Sr₃Fe₆As₈ [Cm] by a learned potential, on a structure that the potential relaxed and DFT didn't -> volume after relaxation with a machine-learning interatomic potential instead of DFT 20.61 Å^3/atom, E_f (MLIP energy and geometry, not DFT-relaxed) -0.438 eV per atom, ML-potential decomposition energy (negative if stable, structure relaxed by the potential and not by DFT) 130 meV per atom
LiHoC₂O₆ [P3] by a learned potential, on a structure that the potential relaxed and DFT didn't -> volume after relaxation with a machine-learning interatomic potential instead of DFT 11.95 Å^3/atom, E_f (MLIP energy and geometry, not DFT-relaxed) -2.301 eV per atom, ML-potential decomposition energy (negative if stable, structure relaxed by the potential and not by DFT) 103 meV per atom
Na₂OsTaO₆ [R3̄] by a learned potential, on a structure that the potential relaxed and DFT didn't -> volume after relaxation with a machine-learning interatomic potential instead of DFT 11.36 Å^3/atom, E_f (MLIP energy and geometry, not DFT-relaxed) -2.109 eV per atom, ML-potential decomposition energy (negative if stable, structure relaxed by the potential and not by DFT) 23 meV per atom
CaY₂O₄ [Pbam] by a learned potential, on a structure that the potential relaxed and DFT didn't -> volume after relaxation with a machine-learning interatomic potential instead of DFT 13.66 Å^3/atom, E_f (MLIP energy and geometry, not DFT-relaxed) -3.666 eV per atom, ML-potential decomposition energy (negative if stable, structure relaxed by the potential and not by DFT) 127 meV per atom
KBiCu2O4 [P4mm] by a learned potential, on a structure that the potential relaxed and DFT didn't -> volume after relaxation with a machine-learning interatomic potential instead of DFT 14.31 Å^3/atom, E_f (MLIP energy and geometry, not DFT-relaxed) -1.028 eV per atom, ML-potential decomposition energy (negative if stable, structure relaxed by the potential and not by DFT) 87 meV per atom
W3Mo4Mn [Im-3m] by a learned potential, on a structure that the potential relaxed and DFT didn't -> volume after relaxation with a machine-learning interatomic potential instead of DFT 15.32 Å^3/atom, E_f (MLIP energy and geometry, not DFT-relaxed) 0.078 eV per atom, ML-potential decomposition energy (negative if stable, structure relaxed by the potential and not by DFT) 78 meV per atom
Sr₇Ti₂O₁₁ [C2/m] by a learned potential, on a structure that the potential relaxed and DFT didn't -> volume after relaxation with a machine-learning interatomic potential instead of DFT 14.64 Å^3/atom, E_f (MLIP energy and geometry, not DFT-relaxed) -3.251 eV per atom, ML-potential decomposition energy (negative if stable, structure relaxed by the potential and not by DFT) 43 meV per atom
NaBe4SbO7 [P63mc] by a learned potential, on a structure that the potential relaxed and DFT didn't -> volume after relaxation with a machine-learning interatomic potential instead of DFT 8.60 Å^3/atom, E_f (MLIP energy and geometry, not DFT-relaxed) -2.680 eV per atom, ML-potential decomposition energy (negative if stable, structure relaxed by the potential and not by DFT) -22 meV per atom [observed: volume = 8.89 Å³/atom (diffraction)]
Sm₄Mg₁₃Ru₄Cd₃ [Cmmm] by a learned potential, on a structure that the potential relaxed and DFT didn't -> volume after relaxation with a machine-learning interatomic potential instead of DFT 21.26 Å^3/atom, E_f (MLIP energy and geometry, not DFT-relaxed) -0.139 eV per atom, ML-potential decomposition energy (negative if stable, structure relaxed by the potential and not by DFT) 11 meV per atom
NbB₃ [C2/m] by a learned potential, on a structure that the potential relaxed and DFT didn't -> volume after relaxation with a machine-learning interatomic potential instead of DFT 8.56 Å^3/atom, E_f (MLIP energy and geometry, not DFT-relaxed) -0.519 eV per atom, ML-potential decomposition energy (negative if stable, structure relaxed by the potential and not by DFT) 55 meV per atom
Ni₃MoO₆ [C2/m] by a learned potential, on a structure that the potential relaxed and DFT didn't -> volume after relaxation with a machine-learning interatomic potential instead of DFT 10.27 Å^3/atom, E_f (MLIP energy and geometry, not DFT-relaxed) -1.414 eV per atom, ML-potential decomposition energy (negative if stable, structure relaxed by the potential and not by DFT) 154 meV per atom
HfPt₂Be [Cmcm] by a learned potential, on a structure that the potential relaxed and DFT didn't -> volume after relaxation with a machine-learning interatomic potential instead of DFT 14.34 Å^3/atom, E_f (MLIP energy and geometry, not DFT-relaxed) -1.029 eV per atom, ML-potential decomposition energy (negative if stable, structure relaxed by the potential and not by DFT) -71 meV per atom